Mg3BN3 (No. 123); DFT (PBEsol); volume: 11 Å3/atom; vs experimental value: Mg3BN3 (P63/mmc): volume = 12.46 Å³/atom (diffraction)
C26H34N4 (No. 2), P = 2 GPa; rVV10; volume: 7 Å3/atom; vs experimental value: C26H34N4 (P-1) at ambient pressure: volume = 8.30 Å³/atom (173 K, diffraction)
RbCuF6 (No. 148); PET-MAD-S 1.6 (machine-learned potential); volume: 15 Å3/atom
Pb3Sn3S4Se2 (No. 156); DFT (PBEsol); volume: 25 Å3/atom
Sc4Ag2LiAl (No. 166); DFT (PBEsol); volume: 19 Å3/atom
Sr4PBiS (No. 107), P = 2 GPa; DFT (r2SCAN); volume: 34 Å3/atom
TiSnPtSe6 (No. 149); r2SCAN+rVV10; volume: 24 Å3/atom
L10 FeNi2Ga; DFT (r2SCAN) (remark: doubtful: it relaxed to a cell whose proportions differ from the given one's by over 8%); volume: 12 Å3/atom
Mg2ZrTiO6 (No. 146), biaxial ε∥ = -2.4%, (11-20) plane; rigid-ion Morse (force field); volume: 11 Å3/atom
C12H12N2Te2 (No. 2); r2SCAN+D3(BJ) (remark: doubtful: the cell isn't fully relaxed); volume: 11 Å3/atom; vs experimental value: volume = 11.63 Å³/atom (93 K, diffraction)
BaBi2S4 (Cmcm); DFT (PBEsol); volume: 27 Å3/atom
BaSnSb2O8 (No. 12); DFT (r2SCAN); volume: 16 Å3/atom